DFT results

crystal	symmetry	theory	remark	result	experiment
Pnma FeB(001) on Fm-3m Al(100), fit 2	-	r2SCAN+rVV10	-	W$_{sep}$ 3.43 J/m2; shortest interatomic distance across the interface 2.18 Å; work function of FeB minus that of Al 0.441 eV	-
amorphous SiO2/HfO2 with an oxide layer of 75% P and 25% Tl	-	r2SCAN meta-GGA	a learned potential made the glass	threshold voltage shift -0.740 V	-
Rh/GaSb (110) interface	-	r2SCAN meta-GGA	-	specific interfacial energy -0.354 J/m2	-
C2/c GdNbO4(22-1) on R-3m Sb2Te3(0001), fit 2	-	r2SCAN+rVV10 with HSE06 band edges	4f levels left out	VBO (GdNbO$_{4}$ − Sb$_{2}$Te$_{3}$) -3.08 eV; CBO (GdNbO$_{4}$ − Sb$_{2}$Te$_{3}$) 1.89 eV	-
Pm-3n V3Ge(100) on P4/nmm BaZrN2(001)	-	r2SCAN+rVV10	this method failed a lab check: work of separation	W$_{sep}$ 1.94 J/m2	-
AgIr$_{5}$La$_{8}$	I$\bar{4}$, tetragonal	r2SCAN meta-GGA	-	magnetic moment per atom 0.0 μ_B/atom	-
cubic NbRh$_{3}$ (100) with a tetragonal FePd (001) overlayer	-	r2SCAN+rVV10	-	W$_{sep}$ 5.67 J/m2; shortest interatomic distance across the interface 2.59 Å; work function of FePd minus that of NbRh$_{3}$ -0.177 eV	-
R-3m RbNdSe2(10-14) on Fd-3m Si(110)	-	r2SCAN+rVV10 with HSE06 band edges	4f levels left out	VBO (RbNdSe$_{2}$ − Si) -1.00 eV; CBO (RbNdSe$_{2}$ − Si) 0.393 eV	-
hexagonal CuScO$_{2}$ (10$\bar{1}$0) with a cubic Xe (100) overlayer	-	r2SCAN+rVV10	-	W$_{sep}$ 0.171 J/m2; shortest interatomic distance across the interface 3.45 Å; interfacial dipole shift -0.141 eV	-
PbSnO3/PbHfO3 on LaInO3(001)	-	a dielectric-dependent hybrid + spin-orbit coupling	-	VBO (PbSnO$_{3}$ − PbHfO$_{3}$) -0.294 eV; computed energy gap of PbSnO$_{3}$ 2.99 eV; computed energy gap of PbHfO$_{3}$ 3.33 eV	-
P63/mmc BN(0001) on Cmcm Gd3NbO7(111)	-	r2SCAN+rVV10	-	W$_{sep}$ 0.670 J/m2; shortest interatomic distance across the interface 1.49 Å; interfacial dipole shift 1.03 eV	-
rhombohedral NaErS$_{2}$ (0001) with a monoclinic Nb$_{2}$Se$_{3}$ (10$\bar{1}$) overlayer	-	r2SCAN+rVV10	this method failed a lab check: work of separation	W$_{sep}$ 0.326 J/m2	-
P-4m2 AlInP2(100) [zincblende (110)] on P21/c LaVO4(010), fit 2	-	r2SCAN+rVV10 with HSE06 band edges	-	VBO (AlInP$_{2}$ − LaVO$_{4}$) 3.32 eV; CBO (AlInP$_{2}$ − LaVO$_{4}$) 0.388 eV	-
P63/mmc GaSe(0001) on Fm-3m Cs2TeBr6(111)	-	r2SCAN+rVV10	-	W$_{sep}$ 0.234 J/m2; shortest interatomic distance across the interface 3.85 Å; interfacial dipole shift 0.150 eV	-
Pt(111) on K-ended KMgF3(001) (cubic perovskite structure)	-	r2SCAN+rVV10	this method failed a lab check: a work of adhesion's change between two substrates	W$_{sep}$ 0.400 J/m2; metal–substrate work of adhesion W$_{a}$ (not exceeding 2σ_metal) 0.405 J/m2; contact angle 144 deg	-
B$_{4}$CaTa	Pbam, orthorhombic	r2SCAN meta-GGA	-	magnetic moment per atom 0.0 μ_B/atom	-
BaN$_{2}$Zr	P4/nmm, tetragonal	an optimally tuned hybrid with spin-orbit coupling	-	computed VBM–CBM gap 2.0 eV	band gap 1.97 eV (polycrystal, optical absorption edge)
cubic GaSb (110) with a cubic YIr$_{2}$ (110) overlayer	-	r2SCAN+rVV10	this method failed a lab check: work of separation	W$_{sep}$ 2.53 J/m2	-
monoclinic MoO$_{2}$ (100) with a cubic Pd (111) overlayer, lattice match 3	-	r2SCAN+rVV10	-	W$_{sep}$ 1.96 J/m2; shortest interatomic distance across the interface 2.04 Å; work function of Pd minus that of MoO$_{2}$ 0.965 eV	-
cubic CdSe (110) with a hexagonal TaB$_{2}$ (10$\bar{1}$1) overlayer	-	r2SCAN+rVV10	this method failed a lab check: work of separation	W$_{sep}$ 0.890 J/m2	-
Y$_{5}$Si$_{3}$/Ge (001) interface	-	r2SCAN with HSE06 band edges	-	electron barrier height 0.216 eV; hole barrier height 0.436 eV	-
CoAl (110)/YF$_{3}$ (010) stack	-	r2SCAN+rVV10 with HSE06 band edges	-	electron barrier height 3.77 eV	-
NiSiY	Pnma, orthorhombic	r2SCAN meta-GGA	-	bulk elastic modulus 116 GPa	-
monoclinic NbAs$_{2}$ (20$\bar{1}$)/monoclinic Ba$_{3}$As$_{14}$ (001) interface	-	r2SCAN+rVV10 with HSE06 band edges	this method failed a lab check: a barrier's change between two metals on one substrate	electron barrier height 0.657 eV; hole barrier height 1.10 eV	-